Computed values

r2SCAN run on Cu3Se2 [Imma] finished: E_form = -0.19 eV/atom; vs experiment: Cu3Se2 (P-421m): formation enthalpy -96.8 kJ/mol (298 K)
r²SCAN+rVV10 run on BaHf6N8 [P2/m] finished: E_form = -1.86 eV/atom
r2SCAN run on Zr4As3 [I-43d] finished: E_form = -1.18 eV/atom
r²SCAN+U run on trigonal Co2O6Te [No. 162] finished: E_form = -1.11 eV/atom
r2SCAN run on orthorhombic Ca3N2 [No. 60] finished: E_form = -0.93 eV/atom; vs experiment: Ca3N2 (Ia-3): formation enthalpy -439.3 kJ/mol (single crystal, 298 K)
r²SCAN+rVV10 run on PtTiS4 [P2/m] finished: E_form = -0.91 eV/atom
r2SCAN run on monoclinic AlLaNb4O14SiSr3 [No. 4] finished: E_form = -3.10 eV/atom
r²SCAN+U run on Tl2Cr3O12 [R-3] finished: E_form = -1.37 eV/atom
r2SCAN run on DyAu2Al2 [P4/nmm] finished: E_form = -0.78 eV/atom
r2SCAN run on rhombohedral CaO3Po [No. 148] finished: E_form = -2.00 eV/atom
r2SCAN run on rhombohedral AsHfKSe [No. 160] finished: E_form = -1.28 eV/atom
rev-vdW-DF2 run on rhombohedral AlS [No. 160] finished: E_form = -0.96 eV/atom
r²SCAN+rVV10 run on trigonal Ir2Os [No. 164] finished: E_form = 0.01 eV/atom
r2SCAN run on trigonal Au7InNi [No. 149] finished: E_form = -0.02 eV/atom
r²SCAN+U run on monoclinic MoO6Y2 finished: E_form = -3.18 eV/atom
r²SCAN+rVV10 run on monoclinic ordered CuBSe0.5S1.5 [No. 5] finished: E_form = -0.39 eV/atom
r2SCAN run on β-B4O7Sn finished: E_form = -2.37 eV/atom
r2SCAN run on monoclinic ordered Zr0.5Ti0.5O2 [No. 3] finished: E_form = -3.49 eV/atom; vs experiment: ZrTiO4 (alloy, Pbcn): formation enthalpy -2024 kJ/mol, or -3.497 eV/atom (298 K, oxide-melt solution calorimetry)
r2SCAN run on hexagonal Hf6In3N4 [No. 187] finished: E_form = -1.22 eV/atom
r2SCAN run on rhombohedral Al5GeP4 [No. 160] finished: E_form = -0.54 eV/atom
r²SCAN+rVV10 run on zinc-blende Sn0.5Ge0.5 finished: E_form = 0.03 eV/atom
r2SCAN run on tetragonal MnSn2 [No. 140] finished: E_form = 0.01 eV/atom; vs experiment: formation enthalpy -27.4 kJ/mol (tetragonal, 298 K)
r2SCAN run on orthorhombic Si4Y3Zn4 [No. 71] finished: E_form = -0.60 eV/atom
r2SCAN run on LiInO2 [C2/m] finished: E_form = -1.94 eV/atom